Computed values

When a neutral In-site vacancy in InAu₂Pd in P4/mmm (32-atom cell) is calculated with MVS, the density of electronic states g(E) within roughly 0.4 eV on either side of the Fermi level is 0.336 states/eV per atom.
We ran PET-OMat-S+D3(BJ) (machine-learned potential) on a neutral Mg-site vacancy (next to 3 Se and 1 Te) in ordered Mg₀.₄Cd₀.₆Se₀.₄Te₀.₆ in Cm (30-atom cell, from the pure elements) and found that its E_f is 3.93 eV.
We ran HISS on a neutral C interstitial in BaCaMgZn in F-43m (32-atom cell) and found that its density of electronic states g(E) within roughly 0.4 eV on either side of the Fermi level is 0.691 states/eV per atom.
When the (100) face of BiScSe₃ in P2₁/m (13.0 Å film) is calculated with PBEsol, the surface energy σ is 0.58 J m⁻².
We ran r²SCAN+D4+SOC on Ba8AuIn2 in C2/m (remark: doubtful: it includes the strain energy of another functional's geometry) and found that its formation enthalpy is -0.37 eV atom⁻¹.
When a neutral Si-on-Pd antisite defect (next to 4 Ge, 4 Ni, 4 Pd and 1 Si) in ordered PdNiGe₀.₅Si₀.₅ in P4mm (24-atom cell) is calculated with r2SCAN, the density of electronic states g(E) within roughly 0.4 eV on either side of the Fermi level is 0.339 states/eV per atom.
We ran r2SCAN on the (010) face of K₃F₂Br in Immm (13.1 Å film) and found that its IP is 5.31 eV.
When a P-for-As substitution (8-fold site) in Rh₄CaAs₃ in P4/mmm (1 in 12) is calculated with PET-MAD-S 1.6 (machine-learned potential), the substitutional energy is -0.73 eV.
When the (101̄0) face of SrTe in P6₃/mmc (8.0 Å film) is calculated with HISS+SOC, the calculated band gap Eg is 2.96 eV. In experiments on bulk SrTe (Fm-3m), the smallest direct gap is 3.6 eV (optical spectroscopy).
When a sheet of Sc2CF2 in P-3m1 (4 layers) is calculated with HSE06+D3, the E_vac − E_CBM is 3.49 eV.
When NiWTi₂ in Cmmm is calculated with PBEsol, the compression modulus is 184 GPa.
When the (010) face of InAgMg₂Se₄ in Cm (8.5 Å film) is calculated with HISS, the calculated min. direct gap is 2.601 eV.
When Nb2O5 in Pbam is calculated with PBEsol, the formation enthalpy is -2.69 eV atom⁻¹. Experimentally, Nb2O5 (phase not stated) has a formation enthalpy of -455.2 kcal/mol (298 K, combustion calorimetry).
When the (101̄0) face of ZnCdMgS₃ in P6₃mc (10.3 Å film) is calculated with r2SCAN, the calculated min. direct gap is 0.441 eV.
We ran vdW-DF3-opt1 on a N-for-C substitution in GaTi₂C MAX phase (1 in 8) and found that its substitutional energy is -2.37 eV.
When a neutral Ba-site vacancy (13-fold site) in Bi₂Ba₅O₂ in P4/mmm (36-atom cell, from the pure elements) is calculated with PBEsol (remark: doubtful), the E_f is 3.11 eV.
When a neutral Zn-on-Y antisite defect (14-fold site) in BiZn₂Y₅ in I4/mcm (32-atom cell, from the pure elements) is calculated with r2SCAN, the E_f is 0.39 eV.
When Ga2AlN2P in P63mc is calculated with LDA, the density of electronic states g(E) within roughly 0.4 eV on either side of the Fermi level is 0.054 states/eV per atom.
When ZnRh₄Hf₅ in P4/mmm is calculated with HISS, the calculated band gap Eg is 0.00 eV.
When the (11-20) surface of YGaN2 in P3m1 (3.5 Å film) is calculated with rVV10, the E_vac − E_CBM is 2.36 eV.
We ran HSE06 on a Sn-for-As substitution in AsNbO₄ in P1̄ (1 in 6) and found that its calculated widest gap in the density of states around EF is 1.502 eV, its calculated energy gap between occupied and unoccupied states is 1.151 eV, its total magnetization of the cell is 1 μB and its highest spin moment of any atom is 0.147 μB.
We ran r2SCAN on a neutral Se-site vacancy in Sc₂AsSe in P4/mmm (32-atom cell, from the pure elements) and found that its E_f is 4.30 eV.
When the (110) face of PdMnNb₂ in P4/mmm (4.1 Å film) is calculated with r2SCAN, the density of electronic states g(E) within roughly 0.2 eV on either side of the Fermi level is 1.073 states/eV per atom.
We ran PBEsol on the (110) face of Cu₃La₂Ca in P4/mmm (10.0 Å film) and found that its density of electronic states g(E) within roughly 0.2 eV on either side of the Fermi level is 0.902 states/eV per atom.
When the (100) face of MgBa₂As₂ in Cmc2₁ (9.1 Å film) is calculated with HSE06, the mean nearest-neighbor separation is 2.850 Å, the film thickness (nucleus to nucleus) is 7.224 Å and the shortest nearest-neighbor distance is 2.581 Å.
When AlInO₃ in R3c is calculated with HSE06, the calculated widest gap in the density of states around EF is 4.216 eV and the calculated energy gap between occupied and unoccupied states is 4.216 eV.
We ran PBEsol on a neutral Ge-on-Ti antisite defect (11-fold site) in Ti₅Ge₂Sb in I4/mcm (32-atom cell) (remark: doubtful: it relaxed to a cell whose proportions differ from the given one's by over 8%) and found that its density of electronic states g(E) within roughly 0.4 eV on either side of the Fermi level is 0.928 states/eV per atom.
When a neutral Tl-site vacancy in Tl₂CaO₄ in Cmcm (42-atom cell, from the pure elements) is calculated with r2SCAN (remark: doubtful), the E_f is 5.74 eV.
When Sc₃AsSeS in Imm2 is calculated with PET-OMAD-S (machine-learned potential), the atomic volume is 18.8 Å³/atom.
We ran PBEsol on a Ni-for-Ag substitution in CuAgHf₂ in P4mm (1 in 8) and found that its substitutional energy is -0.30 eV.
We ran HSE06+D3(BJ) on a neutral S-site vacancy (site 3 of 3) in GaS in C2/m (36-atom cell) and found that its calculated widest gap in the density of states around EF is 2.121 eV and its calculated energy gap between occupied and unoccupied states is 2.121 eV. Experiment gives undoped GaS (β) a band gap of 2.5 eV (indirect).
We ran r²SCAN+rVV10 on the (101̄0) face of AlCo₃Zr₂ in P6₃/mmc (4.4 Å film) and found that its density of electronic states g(E) within roughly 0.2 eV on either side of the Fermi level is 0.924 states/eV per atom, its spin polarization P close to the Fermi level is -22.69 % and its highest spin moment of any atom is 1.884 μB.